DFT results

PBEsol predicts that MnFe5 (space group P2/m, no. 10) (+1% (010) biaxial strain) has a volume of 10.9 Å³/atom.

LDA predicts that MnRh3B2C2 (space group P-6m2) (+1.2% uniaxial strain along [0001]) has a volume of 9.3 Å³/atom.

LDA predicts that Os2Se3Te (space group P3m1, no. 156) has a volume of 21.1 Å³/atom.

In experiments on unstrained SiC (51-layer polytype, R3m), the volume is 10.34 Å³/atom (diffraction). MACE-MPA-0 (machine-learned potential) predicts that 51R-SiC (space group R3m, no. 160) (uniaxially strained by +0.75% along [0001]) has a volume of 10.6 Å³/atom.

CHGNet 0.3.0 (machine-learned potential) gives Sr2TiNbO6 (space group P4/mmm, no. 123) a volume of 13.0 Å³/atom.

MACE-MPA-0+D3(BJ) (machine-learned potential) gives InGa3Se2S2 (space group P3m1, no. 156) (-2.25% (0001) biaxial strain) a volume of 23.8 Å³/atom.

PBEsol gives NbWMoSi6 (space group Fmm2) (+1.6% biaxial strain in the (001) plane) a volume of 14.1 Å³/atom.

PBEsol gives Pd2GeSi (space group Pmn21, no. 31) (-3% (010) biaxial strain) a volume of 14.8 Å³/atom.

PET-OMat-S (machine-learned potential) predicts that W3MoN4 (space group P3m1, no. 156) has a volume of 11.9 Å³/atom.

Experiment gives Ni (Fm-3m) a volume of 10.94 Å³/atom (293 K, diffraction). PBE predicts that Ni (space group Fm-3m) has a volume of 10.9 Å³/atom.

When unstrained PtSn2 (Fm-3m) is measured, the volume is 22.25 Å³/atom (diffraction). PBEsol gives fluorite-type PtSn2 (space group Fm-3m, no. 225) (-2.4% (001) biaxial strain) a volume of 21.9 Å³/atom.

PET-MAD-S 1.6 (machine-learned potential) gives Ga3PAsSb (space group Imm2, no. 44) (uniaxially strained by +1.2% along [001]) a volume of 23.9 Å³/atom.

SevenNet-l3i5+D3(BJ) (machine-learned potential) gives Ta3Nb3Br16 (space group Cm, no. 8) (-0.5% (001) biaxial strain) a volume of 25.3 Å³/atom.

PBE predicts that HfZrTi2O8 (space group C222, no. 21) (+1% (100) biaxial strain) has a volume of 13.1 Å³/atom.

PET-MAD-S 1.6 (machine-learned potential) predicts that SnSeN2S (space group I-4m2, no. 119) (uniaxially strained by +1% along [110]) has a volume of 15.6 Å³/atom.

Experimentally, unstrained WSi2 (I4/mmm) has a volume of 13.48 Å³/atom (diffraction). PBEsol predicts that tetragonal WSi2 (space group I4/mmm) (-1.5% biaxial strain in the (001) plane) has a volume of 13.1 Å³/atom.

r2SCAN predicts that Pb2SnNb3O9 (space group P-3m1, no. 164) (-1.6% (0001) biaxial strain) has a volume of 13.3 Å³/atom.

SevenNet-l3i5 (machine-learned potential) predicts that ScGaO3 (space group R3c, no. 161) has a volume of 11.0 Å³/atom.

PBEsol predicts that MgZn6O7 (space group C2/m, no. 12) (uniaxially strained by +2.4% along [010]) has a volume of 9.8 Å³/atom.

MACE-MPA-0 (machine-learned potential) predicts that In2GaAl4P7 (space group Imm2, no. 44) (+0.5% (001) biaxial strain) has a volume of 22.4 Å³/atom.

Measurements on Cs2SnI6 (Fm-3m) find a volume of 43.67 Å³/atom (293 K, diffraction). PBE+D3(BJ) predicts that Cs2SnI6 (space group Fm-3m) has a volume of 44.5 Å³/atom.

PBEsol gives Mg6SnS4Te3 (space group Immm, no. 71) (+1% (001) biaxial strain) a volume of 22.4 Å³/atom.

PBE+D3(BJ) predicts that PbSnBi2 (space group R3m, no. 160) has a volume of 42.9 Å³/atom.

r2SCAN gives CsKGe2Br6 (space group Pm) a volume of 36.5 Å³/atom.

Experimentally, unstrained BaSnO3 (Pm-3m) has a volume of 13.87 Å³/atom (diffraction). PBEsol predicts that perovskite BaSnO3 (uniaxially strained by -1.5% along [110]) has a volume of 13.9 Å³/atom.

r2SCAN predicts that Mg3Zn3In4N8 (space group C2, no. 5) has a volume of 13.7 Å³/atom.

Measurements on CO2 (Pa-3) find a volume of 14.82 Å³/atom (150 K, diffraction). PW91 predicts that CO2 (space group Fm-3m) has a volume of 7.7 Å³/atom.

As measured, Sb (Pm-3m) has a volume of 31.55 Å³/atom (diffraction). vdW-DF predicts that simple cubic Sb (relaxed from R-3m) has a volume of 32.3 Å³/atom.

Experiment gives GeBi2Te4 (R-3m) a volume of 29.61 Å³/atom (diffraction). PBEsol predicts that GeBi2Te4 (space group I-4m2, no. 119) has a volume of 32.6 Å³/atom.

As measured, unstrained Nb4N5 (I4/m) has a volume of 11.28 Å³/atom (diffraction). PBE predicts that Nb4N5 (space group I4/m) (-3% biaxial strain in the (100) plane) has a volume of 10.8 Å³/atom.

PBE+D3(BJ) gives In2PAs (space group P-4m2, no. 115) a volume of 27.0 Å³/atom.

CHGNet 0.3.0 (machine-learned potential) gives MoWO6 (space group P4mm) a volume of 14.5 Å³/atom.